1. LiLaSe2 (space group P-3m1): DFT (LDA) calculated direct band gap 1.932 eV
2. orthorhombic rubidium hydrosulfide (space group Cmcm), at 4.5 GPa: hybrid DFT (HSE06) calculated direct band gap 4.376 eV
3. rhombohedral lanthanum aluminate, +1.2% uniaxial strain along [1-100]: r2SCAN50+SOC calculated direct band gap 8.312 eV [experimental value: unstrained LaAlO3 (perovskite, R-3c): band gap = 5.6 eV]
4. monoclinic SrOBr (space group C2/m): rSCAN calculated direct band gap 3.605 eV
5. orthorhombic ScGaAlN3 (space group Imm2), at 2.5 GPa: GW (G0W0 from r2SCAN) calculated direct band gap 3.573 eV
6. monoclinic CsRbTl2Hg2S4 (space group P2): mTASK calculated direct band gap 3.441 eV
7. trigonal Cd6Zn2SSe7 (space group P3m1), +4.5% biaxial strain in the (0001) plane, other dimensions held: hybrid DFT (HSE06) calculated direct band gap 1.460 eV, total energy per atom referenced to zero strain 37.02 meV per atom, mean in-plane stress (negative in compression) 4.420 GPa
8. orthorhombic BFCl2 (space group Cmcm), at 1.5 GPa: HSE06+D3 calculated direct band gap 6.813 eV
9. hexagonal RbBrF2 (space group P6_3/mmc): CAM-B3LYP+SOC calculated direct band gap 7.625 eV
10. monoclinic WMoSe4 (space group Cm), at 4 GPa: HSE06+D3 calculated direct band gap 1.767 eV [experimental value: WMoSe4 (alloy, P63/mmc) at ambient pressure: smallest direct gap = 1.56 eV (optical absorption at room temperature)]
11. cubic Au3NbTe4 (space group P-43m), -2% biaxial strain in the (110) plane: SCAN calculated direct band gap 1.256 eV
12. β-krypton difluoride: DD-r2SCANH calculated direct band gap 7.759 eV